First-principles data

orthorhombic ScNiAl2 (Cmcm) was studied in PBEsol, where its modulus of rigidity (G) equals 69 GPa and its E equals 172 GPa.

Within r²SCAN+U, CuV5O12 (C2) is found to have a calculated density of 3.53 g/cm^3 and a decomposition energy (negative if stable) of 22 meV/atom.

Within r²SCAN, the scheelite-type BaMoO4(1 0 1) surface (I41/a) is found to have an E_surf of 0.54 J m⁻².

rhombohedral ordered Mg0.8Zn0.2Se (R3m) was studied in G0W0 with the Wannier-Mott model (from r²SCAN) (remark: with the binding by the Wannier-Mott model), where its calculated E_g^opt (G0W0+BSE) equals 3.51 eV and its lowest direct exciton energy (G0W0+BSE) equals 3.51 eV.

trigonal GeSe2 (P-3m1) was studied in HSE06+D3, where its formation energy equals -0.19 eV atom⁻¹. Experiment gives GeSe2 (phase not stated) a formation enthalpy of -93.2 kJ/mol (single crystal, 298.15 K, mean of two discrepant calorimetric methods, uncertainty 12 kJ/mol, fluorine combustion).

α-Zn3V2O8 was studied in HSE06, on the structure from r²SCAN, of the electrons alone, at long wavelengths, where its HSE06-calculated refractive-index anisotropy Δn equals 0.026 and its index of refraction calculated with HSE06 equals 2.055.

Within r²SCAN, orthorhombic La4P3S (Cmmm) is found to have an electrical resistivity due to phonon scattering at room temperature along the least resistive direction of 22.27 uOhm cm.

SrTe3O8 (P42/m) was studied in r²SCAN, where its optical dielectric constant calculated with r2SCAN equals 4.72.

Within r²SCAN, the (100) surface of CaCu3Ti4O12 (Im-3) (remark: may be polar) is found to have an E_surf of 1.26 J m⁻².

Within HSE06, inverse spinel Mg2SnO4 (Imma) is found to have a calculated energy gap of 4.53 eV.

tetragonal Sn4Se4Br (I4/m) was studied in r²SCAN+rVV10, where its atomic volume equals 28.8 A^3/atom.

Within r²SCAN, monoclinic EuGd2Te4 (P2/m) (remark: the magnetic order is undecided) is found to have a maximum atomic magnetic moment μ_max of 7.04 Bohr magnetons, a magnetization of 0.95 T and an energy gain of the FM state over the most stable alternative spin configuration of 0.0 meV per magnetic atom.

orthorhombic Er4Sb3Te (Pmmm) was studied in r²SCAN+D4, where its formation energy equals -1.42 eV atom⁻¹.

rhombohedral AgScS2 (R3m) was studied in HSE06+D3, where its high-frequency dielectric constant equals 6.82, its lowest optical phonon frequency at Γ equals 47 cm-1 and its highest phonon frequency at Γ with the non-analytical term correction equals 429 cm-1.

Li2SrAg2 (I4/mmm) was studied in G0W0@r²SCAN, where its inelastic lifetime τ of 2 eV electrons in the G0W0 approximation equals 3.2 fs, its inelastic mean free path of electrons at 2 eV from one-shot GW equals 2.1 nm, its inelastic mean free path of electrons at 5 eV from one-shot GW equals 0.54 nm, its quasihole lifetime at 2 eV from one-shot GW equals 4.1 fs and its hole IMFP at 2 eV (G0W0) equals 2.4 nm.

Within r²SCANh, triclinic Sc7V9O24 (P1) is found to have a band gap calculated with the r2SCANh hybrid functional of 1.78 eV and a minimum direct gap minus fundamental gap from r2SCANh of 0.02 eV.

orthorhombic ZrRh (Cmcm) was studied in r²SCAN, where its atomic volume equals 18.0 A^3/atom. When ZrRh (Pm-3m) is measured, the volume is 17.24 Å³/atom (diffraction).

CsBi3Se5 (Pnma) was studied in r²SCAN+rVV10, where its calculated density equals 6.59 g/cm^3, its decomposition energy (negative if stable) equals -7 meV/atom and its energy of cohesion equals 3.12 eV atom⁻¹.

Within phonons alone in r²SCAN, at 300 K, monoclinic Sc6Te2Se (C2/m) is found to have an electronic mean free path ℓ at room temperature calculated with r²SCAN of 4.1 nm.

Within r²SCAN+U, monoclinic Li4Ni3Ti3Sb2O16 (Cm) is found to have a bulk elastic modulus of 147 GPa.

monoclinic Bi2MnSe4 (C2/m) was studied in r²SCAN+rVV10, where its atomic volume equals 26.4 A^3/atom.

Within HSEsol, rhombohedral MgTiN2 (R-3m) is found to have an atomic volume of 9.5 A^3/atom.

orthorhombic BaPdS2 (Cmcm) was studied in r²SCAN+U, where its magnetic moment per atom equals 0.00 μ_B/atom.

Bi3B5O12 (Pnma) was studied in HSE06, where its calculated lowest direct bandgap equals 4.95 eV.